With LDA, we obtain for tetragonal Cu₂LaGe₂ in I4/mmm, tetragonal (8 GPa) an electronic DOS in a window of about ±0.2 eV centered on the Fermi energy of 0.265 states/eV per atom.

Calculations on a 2D sheet of Sb₂Te₃ with LDA yield a calculated bandgap of 0.72 eV.

With PBE+D3(BJ), we obtain for monoclinic ordered Ga₀.₂₅Al₀.₇₅As₀.₂₅Sb₀.₇₅ in Cm, monoclinic (under biaxial strain of +2% in the (100) plane) (remark: doubtful: the gap is so narrow that the bands may be inverted) an electron effective mass m* of 0.05 mₑ.

With PBEsol, we obtain for tetragonal V₃B₂ in P4/mbm, tetragonal an electronic DOS in a window of about ±0.2 eV centered on the Fermi energy of 0.365 states/eV per atom.

Calculations on tetragonal GaCuS₂ in P4/mmm, tetragonal (+3% uniaxial deformation along [001], cell otherwise fixed) with CHGNet 0.3.0 (machine-learned potential) yield an E_strain of 8.047 meV atom⁻¹ and a uniaxial stress (+ tensile, − compressive) of 4.648 GPa.

Calculations on SnGe3Se3Te in Pm with B3LYP yield a calculated bandgap of 1.20 eV.

Calculations on monoclinic TaHfSe₄ in P2/m, monoclinic with PBE+D3(BJ) (remark: without LO-TO splitting) yield a highest phonon wavenumber at q = 0 (without LO–TO splitting) of 245 1/cm.

With PBE, we obtain for In4AlAs2Sb3 in R3m a mean atomic volume of 32.4 Å3/atom.

Calculations on orthorhombic SiO₂ in Pna2₁, orthorhombic (under biaxial strain of +1.5% in the (001) plane) with PBE (remark: doubtful) yield a direction-averaged hole mass m_h (harmonic mean) of 2.045 mₑ.

With PBEsol, we obtain for orthorhombic ordered Hf₀.₂₅Ti₀.₇₅ in Imm2, orthorhombic (-2.4% [100] uniaxial strain) a unit-cell parameter a of 2.919 Å, a b-axis length of 9.445 Å, a lattice constant c of 5.178 Å, a crystallographic density D_x of 7.493 g/cm^3, a mean nearest-neighbor separation of 2.894 Å and a minimum first-shell coordination distance d_min of Ti of 2.894 Å.

With AM05, we obtain for trigonal CuSbSe₂ in P3m1, trigonal a mean atomic volume of 25.8 Å3/atom.

Calculations on monoclinic CrMo₃N₄ in C2/m, monoclinic (10 GPa) with PBEsol yield a mean atomic volume of 9.1 Å3/atom.

Calculations on monoclinic ZrHfS₃O in Pm, monoclinic with MACE-MPA-0 (machine-learned potential) yield an energy relative to the Amm2 ordering of -13.20 meV atom⁻¹.

With PBEsol, we obtain for tetragonal PdPtCo₂Si₂ in P4̄m2, tetragonal (+1.5% [001] uniaxial strain) a mean atomic volume of 13.6 Å3/atom.

With SCAN, we obtain for monoclinic ordered PtIrGe₀.₅Si₁.₅ in Pm, monoclinic (in the Pt₂Ni₂GeSi₃ lattice) an electronic DOS in a window of about ±0.2 eV centered on the Fermi energy of 0.146 states/eV per atom.

Calculations on orthorhombic AlCoMoTi in Pmmm, orthorhombic (under biaxial strain of +3% in the (010) plane) with PBE yield a wavenumber of the lowest-lying optical phonon at the Brillouin zone centre (negative if imaginary) of 112.0 1/cm.

With MACE-MPA-0 (machine-learned potential), we obtain for cubic MnTlF₄ in P4̄3m, cubic a mean atomic volume of 22.9 Å3/atom.

Calculations on rhombohedral Cu₃Ru₂ in R3̄m, rhombohedral with PBEsol yield a crystallographic density D_x of 10.46 g/cm^3, a mean nearest-neighbor separation of 2.531 Å, a unit-cell parameter a of 2.628 Å, a lattice constant c of 31.26 Å and an average of the 12 shortest interatomic distances from the Ru site of 2.619 Å.

With PBE, we obtain for rhombohedral SbGaNAs in R3m, rhombohedral a formation energy per atom of 0.18 eV/atom.

With PBE, we obtain for monoclinic ordered Rb₃Ga₀.₅Al₀.₅O₃ in Cm, monoclinic (under biaxial strain of -3.6% in the (001) plane) an electron effective mass m* of 0.38 mₑ.

Calculations on cubic ZrCoCe₂O₆ in Fm3̄m, cubic with MACE-MPA-0 (machine-learned potential) yield a mean atomic volume of 13.1 Å3/atom.

Calculations on trigonal YLaO₃ in P3m1, trigonal with LDA yield a calculated lowest direct band-gap energy E_dir of 3.906 eV.

With PBEsol, we obtain for orthorhombic ordered InP₀.₂₅As₀.₇₅ in Amm2, orthorhombic a mean atomic volume of 27.5 Å3/atom.

With LDA, we obtain for Pb3ZrTi2O9 in Pmm2 (+1% biaxial strain in the (010) plane) (remark: doubtful) an electron effective mass m* of 1.02 mₑ.

With GFN1-xTB (tight binding), we obtain for BN in P-6m2 (+1% biaxial strain in the (0001) plane) a wavenumber of the lowest-lying optical phonon at the Brillouin zone centre (negative if imaginary) of 11.82 1/cm.

With PBEsol, we obtain for trigonal Al₃PAs₂ in P3m1, trigonal (under biaxial strain of +2.4% in the (0001) plane) a lattice strain perpendicular to the (0001) planes of -1.255 %.

Calculations on monoclinic Pt₃NiSi₄ in Pm, monoclinic with PBE yield a formation energy per atom of -0.63 eV/atom.

With HSE06@PBE, we obtain for rhombohedral ordered Mg₀.₅Zn₀.₅O in R3m, rhombohedral (under biaxial strain of -3% in the (0001) plane) a calculated lowest direct band-gap energy E_dir of 3.397 eV. In the lab, Mg0.5Zn0.5O (alloy, P63mc) shows a band gap of 4.5 eV (film).

Calculations on monoclinic InAgCl₄ in C2/m, monoclinic (+1.5% biaxial strain parallel to (100), zero out-of-plane strain) with r2SCAN yield a calculated bandgap of 2.18 eV.

With SevenNet-l3i5 (machine-learned potential), we obtain for orthorhombic CrThSe₃ in Cmcm, orthorhombic (remark: without LO-TO splitting) a highest phonon wavenumber at q = 0 (without LO–TO splitting) of 206 1/cm.

Calculations on orthorhombic SnFeBa₂O₆ in Cmmm, orthorhombic with PBEsol yield a crystallographic density D_x of 6.880 g/cm^3, a mean nearest-neighbor separation of 2.116 Å, a unit-cell parameter a of 8.154 Å, a b-axis length of 15.96 Å, a lattice constant c of 4.045 Å and a shortest interatomic distance involving Sn of 2.022 Å.

Calculations on CoAsP3 in C2/c with PBE yield a net magnetization of 0.00 μB per atom.